compound  space group  system  theory  remark  work function [eV]  experimental value
Pt3Ag7  -  (110) film, about 9 Å thick ({111} on the underlying cubic axes), with Cu for the outermost Ag  LDA  -  5.18  -
Ti3SnC(100)  No. 127  film thickness 5.9 Å  PBEsol  -  2.90  -
Mn2Al(101)  No. 139  film thickness 10.5 Å  PBEsol  doubtful  4.25  -
Zr2MoN3(100)  No. 12  film thickness 5.7 Å  r2SCAN  -  3.19  -
TiTe2  No. 186  nanosheet, 2L  TM  -  4.89  TiTe2 (1T-CdI2 type, P-3m1): work function = 5.5 eV ((001) face, very-low-energy electron diffraction)
MgSc2Co(110)  No. 123  film thickness 4.4 Å  WC  -  2.83  -
Ca2CuO2Cl2(100)  No. 139  film thickness 9.6 Å  r2SCAN  doubtful  4.53  -
Ca5LaN4(100)  No. 12  film thickness 22.7 Å  HSE06  -  3.10  -